Lattice constant a: calculated and measured

TmMn2Ge2 (I4/mmm): measured: 3.954 Å (polycrystal, 300 K, powder X-ray diffraction) | calculated: PBEsol 3.881 Å
BaIr2In9 (P6/mmm): measured: 8.855 Å (293 K, diffraction) | calculated: r2SCAN 8.919 Å
B2 YMg (Pm-3m): measured: 3.79 Å (CsCl type, 298 K) | calculated: PBE0 3.815 Å; PBEsol 3.758 Å; HSE06 3.815 Å; HSEsol 3.784 Å; LAK 3.842 Å
Cu2Cd (P63/mmc): measured: 5.011 Å (MgNi2 type (C36)); 5 Å (MgNi2 type) | calculated: PBEsol 4.969 Å